Simulation summary

formula & symmetry & case & theory & remark & result & experimental value \\
\hline
Ti2Se3Te & P3m1 & on the lattice of Mo2Se3Te & DFT-LDA & - & density of states within about 0.2 eV of the Fermi level 0.590 states/eV per atom & - \\
6R-tantalum(IV) sulfide & - & -4.5% biaxial strain in the (0001) plane & rev-vdW-DF2 & - & density of states within about 0.2 eV of the Fermi level 0.542 states/eV per atom; energy relative to the unstrained cell 64.00 meV/atom; mean in-plane stress, positive in tension -12.38 GPa & - \\
Mn₃Ga & Pm3̄m & - & MVS & - & density of states within about 0.2 eV of the Fermi level 0.883 states/eV per atom; mean Fermi velocity 2.425 10⁵ m/s; spin polarisation near the Fermi level -68.82 %; largest spin moment on one atom 3.447 μB & Mn3Ga (I4/mmm): ordered moment 3 μB (powder, for Mn, neutron diffraction) \\
Pt₂Cu₃Au₃ & Pm & Pm order with 33% unlike pairs & TM & - & density of states within about 0.2 eV of the Fermi level 0.388 states/eV per atom & - \\
tetragonal CrB & I41/amd & at 5 GPa & LAK & - & density of states within about 0.2 eV of the Fermi level 0.474 states/eV per atom & - \\
Pt₄In & Imma & - & DFT (PBEsol) & doubtful & density of states within about 0.2 eV of the Fermi level 0.592 states/eV per atom & - \\
copper & - & - & MS2 & - & density of states within about 0.2 eV of the Fermi level 0.299 states/eV per atom; mean Fermi velocity 10.90 10⁵ m/s & - \\
ScPt5Sb & P4/mmm & - & optB88-vdW & - & density of states within about 0.2 eV of the Fermi level 0.179 states/eV per atom & - \\
Pd3Sb & Pm-3m & on the lattice of Ni3Sb & hybrid DFT (HSE06) & - & density of states within about 0.2 eV of the Fermi level 0.425 states/eV per atom; mean Fermi velocity 6.718 10⁵ m/s & - \\
MoMnSe₄ & C2/m & on the lattice of CrMnSe4 & DFT-LDA & - & density of states within about 0.2 eV of the Fermi level 0.731 states/eV per atom; spin polarisation near the Fermi level -15.47 %; largest spin moment on one atom 2.764 μB & - \\
D0a Cu₃Al & - & - & OFR2 & - & density of states within about 0.2 eV of the Fermi level 0.318 states/eV per atom & - \\
BaLiZnAl & R3m & on the lattice of BaCuZnAl & hybrid DFT (HSE06) & - & density of states within about 0.2 eV of the Fermi level 0.395 states/eV per atom; mean Fermi velocity 5.367 10⁵ m/s & - \\